Within HSE06, cubic Pd₇Ca in Fm3̄m is found to have a formation energy of -0.35 eV per atom.
Within DD-r2SCANH, defect chalcopyrite Ga₂MnS₄ (-3% isotropic strain within the (001) plane) is found to have a magnetic moment of 0.71 μB per atom.
Within PBEsol, CdNiC2O6 in R-3 (remark: without LO-TO splitting) is found to have a highest zone-center phonon of 1401 cm⁻¹.
Within r2SCAN, tetragonal PbSr₄TeSe₄ in I4/m is found to have a mean electronic relative permittivity of 6.517, a long-wavelength refractive index (mean over directions) of 2.553 and a birefringence (extraordinary less ordinary index) of 0.454.
tetragonal GaPd₂Pt in P4/mmm was studied in PET-MAD-S 1.6 (machine-learned potential), where its bulk modulus equals 173 GPa.
Within AM05, zinc-blende BP in F4̄3m (strained +1.5% in shear between [110] and [001]) is found to have a lowest optical phonon at the zone centre (negative if imaginary) of 822.0 cm⁻¹.
Within r2SCAN, Ga2SbSe4 in I4/m is found to have a volume of 26.9 Å³ per atom.
Within PBEsol, rhombohedral ordered Ba₀.₅Sr₀.₅Te in R3̄m is found to have a volume of 38.9 Å³ per atom.
Within revTPSS, rhombohedral AlCdSbSe in R3m (remark: doubtful: it includes the strain energy of another functional's geometry) is found to have a formation energy of -0.35 eV per atom.
tetragonal Cs₂AsCl₅ in I4mm was studied in PET-MAD-S 1.6 (machine-learned potential) (remark: without LO-TO splitting), where its highest zone-center phonon equals 363 cm⁻¹.
monoclinic Si₃O₄ in P2₁/c was studied in r2SCAN+rVV10, where its volume equals 9.5 Å³ per atom.
Within PET-OMAD-S (machine-learned potential), tetragonal CuO in P4₂/mmc is found to have an elastic constant C44 of 6.36 GPa and a Poisson's ratio (Hill average) of 0.445. Experiment gives CuO (C2/c) a Poisson's ratio of 0.31 (polycrystal, measured elastic data extrapolated to full density).
triclinic SnZrTiWS₈ in P1̄ was studied in PET-MAD-S 1.6 (machine-learned potential), where its volume equals 22.0 Å³ per atom.
orthorhombic Pb₃Si₂C₃ in Fmm2 was studied in PET-OMat-S (machine-learned potential), where its formation energy equals 0.75 eV per atom.
cubic GaNaFr₂F₆ in Fm3̄m (at the lattice parameters of Fr₂NaInF₆) was studied in LDA+SOC, where its lowest optical phonon at the zone centre (negative if imaginary) equals 60.81 cm⁻¹.
tetragonal ordered InP₀.₈Sb₀.₂ in I4̄ was studied in r2SCAN, where its formation energy equals -0.33 eV per atom.
cubic GaAgYCa in F4̄3m was studied in OFR2, where its volume equals 23.0 Å³ per atom.
Within PBEsol, monoclinic ordered Sc₀.₅Al₀.₅N in C2/m is found to have a theoretical band gap of 1.44 eV.
cubic AlIrHfBa in F4̄3m was studied in HSE06, where its onset of strong absorption (10 per μm) equals 1.252 eV, its reflectance at 589 nm equals 56.59 %, its refractive index at 589 nm equals 4.805 and its extinction coefficient at 589 nm equals 3.252.
Within r2SCAN-L, beta-WB (+2.4% strain applied along the [010] axis) is found to have a density of states within about 0.2 eV of the Fermi level of 0.417 states/eV per atom, a mean Fermi velocity of 6.533 10⁵ m/s, an energy relative to the unstrained cell of 5.408 meV/atom and a uniaxial stress, positive in tension of 6.977 GPa.
TaNbIr4Al6 in I4/mmm was studied in HSE06, where its theoretical band gap equals 0.00 eV.
Within HISS, tetragonal NiTi₂ in I4/mmm (+2.4% isotropic strain within the (001) plane) (remark: without LO-TO splitting) is found to have a highest zone-center phonon of 348 cm⁻¹.
tetragonal BAl₂P₂As in I4̄m2 was studied in PBEsol (remark: without LO-TO splitting), where its highest zone-center phonon equals 629 cm⁻¹.
Within PBEsol, chalcopyrite CdSnP2 in I-42d (+6.75% shear strain between [001] and [100]) is found to have an energy relative to the unstrained cell of 14.61 meV/atom and a shear stress of 2.769 GPa.
Within HSE06, rhombohedral BiTaNa₂O₆ in R3 is found to have a lowest optical phonon at the zone centre (negative if imaginary) of 36.77 cm⁻¹.
VWGe2Si2 in C2/m (on the lattice of TaWGe2Si2) was studied in PBEsol, where its phonon-limited resistivity at 300 K equals 20.3 μΩ cm.
CsClF6 in R-3m was studied in LDA, where its lowest optical phonon at the zone centre (negative if imaginary) equals 56.63 cm⁻¹.
Within PET-OMat-S (machine-learned potential), tetragonal Al₂ScN₃ in I4̄m2 is found to have a bulk modulus of 168 GPa.
Co3PtN in Pm-3m (+2% biaxial strain in the (001) plane) was studied in HSE06, where its density of states within about 0.2 eV of the Fermi level equals 0.215 states/eV per atom, its spin polarisation near the Fermi level equals -58.02 %, its largest spin moment on one atom equals 2.124 μB, its energy relative to the unstrained cell equals 4.397 meV/atom and its mean in-plane stress, positive in tension equals 3.328 GPa.
tetragonal ordered Cs₁.₅Rb₀.₅Te in P4̄m2 (-0.75% isotropic strain within the (001) plane) was studied in DD-RSH-CAM+SOC, where its theoretical smallest direct gap equals 3.490 eV.
cubic Li₃PSe₄ in P4̄3m was studied in DD-r2SCANH, where its theoretical smallest direct gap equals 4.500 eV.
Within PBEsol, trigonal W₂InKO₈ in P3̄m1 (at the lattice parameters of RbInW₂O₈) is found to have a lowest optical phonon at the zone centre (negative if imaginary) of 22.60 cm⁻¹, a mean electronic relative permittivity of 2.850, a long-wavelength refractive index (mean over directions) of 1.688 and a birefringence (extraordinary less ordinary index) of -0.043.